Crystal  Space group  System  Theory  Result  experiment
La2GaSbTe6  Cm  -  rVV10  lowest optical-branch frequency at the BZ center (negative for an imaginary mode) 15.61 cm⁻¹  -
rhombohedral AlBN2  #160  -  DFT (r2SCAN)  lowest optical-branch frequency at the BZ center (negative for an imaginary mode) 167.7 cm⁻¹; mean κ_lat (T = 300 K) 34.44 W/(m·K); κ_lat ⊥ c at 300 K 36.21 W/(m·K); average κ_L at 300 K (isotopically pure) 35.01 W/(m·K)  -
3R-MoS2  -  under uniaxial strain of +1% in the [0001] direction  r²SCAN+D3(BJ)  lowest optical-branch frequency at the BZ center (negative for an imaginary mode) 288.5 cm⁻¹; mean κ_lat (T = 300 K) 67.99 W/(m·K); κ_lat ⊥ c at 300 K 100.6 W/(m·K); lattice thermal conductivity κ_L along c at 300 K 2.822 W/(m·K); average κ_L at 300 K (isotopically pure) 80.62 W/(m·K)  unstrained MoS2 (P63/mmc): thermal conductivity 52 W/(m K) (298 K, few-layer), thermal conductivity 80 W/(m K) (in the basal plane, 295 K, time-domain thermoreflectance), thermal conductivity 4.75 W/(m K) (along c, 295 K, time-domain thermoreflectance)
cubic Pt2CuAl intermetallic  #225  -  PET-OMAD-S (machine-learned potential)  lowest optical-branch frequency at the BZ center (negative for an imaginary mode) 112.0 cm⁻¹  -